Calculated properties

With PET-MAD-S 1.6 (machine-learned potential), we obtain for Ge2Sb2Te5 (space group Cm) (+3% uniaxial strain along [001]) a V/N of 32.5 Å³/atom.
Calculations on HfTi3O8 (space group Cmmm) (+1.5% biaxial strain in the (010) plane) with DFT-PBE yield a V/N of 11.5 Å³/atom.
Calculations on zinc-blende CdSe (space group F-43m) (-3% uniaxial strain along [001]) with PET-OMat-S (machine-learned potential) yield a V/N of 29.7 Å³/atom. In the lab, unstrained CdSe (P63mc) shows a volume of 28.05 Å³/atom (diffraction).
Calculations on TaCo (space group Pm-3m) with DFT-PBE (remark: not the ground state) yield a V/N of 14.6 Å³/atom.
Calculations on Fe3PtNi (space group P4mm) with DFT-PBE yield a V/N of 12.7 Å³/atom.
With DFT (LDA), we obtain for CdZn5O6 (space group Cm) (+2.4% biaxial strain in the (100) plane) a V/N of 12.4 Å³/atom.
Calculations on HgTe (space group F-43m) with PET-OMAD-S (machine-learned potential) yield a V/N of 34.7 Å³/atom. As measured, it has a volume of 33.50 Å³/atom (diffraction).
With PET-OMat-S (machine-learned potential), we obtain for CSi11 (space group C222) a V/N of 14.4 Å³/atom.
With MACE-MPA-0 (machine-learned potential), we obtain for MgAg4Cd2Sn (space group R-3m) (-1% uniaxial strain along [0001]) a V/N of 19.7 Å³/atom.
With DFT-PBE, we obtain for InGa2SbAs2 (space group P3m1) a V/N of 27.8 Å³/atom.
Calculations on 19H-SiC with CHGNet 0.3.0+D3(BJ) (machine-learned potential) yield a V/N of 10.3 Å³/atom. In experiments on SiC (P3m1), the volume is 10.34 Å³/atom (diffraction).
With MACE-MPA-0 (machine-learned potential), we obtain for ZrNbO4 (space group R-3m) a V/N of 11.0 Å³/atom.
Calculations on MgCd2STe2 (space group Imm2) (+3% biaxial strain in the (100) plane) with PET-OMat-S (machine-learned potential) yield a V/N of 32.8 Å³/atom.
Calculations on Ti4Nb4Si5Ge3 (space group Pm) (-1.5% uniaxial strain along [100]) with PET-OMat-S (machine-learned potential) yield a V/N of 16.0 Å³/atom.
With AM05, we obtain for TaWMoRu (space group F-43m) (+1% biaxial strain in the (001) plane) a V/N of 15.5 Å³/atom.
Calculations on Sc3Y2AlN6 (space group Cm) with DFT-PBEsol yield a V/N of 11.9 Å³/atom.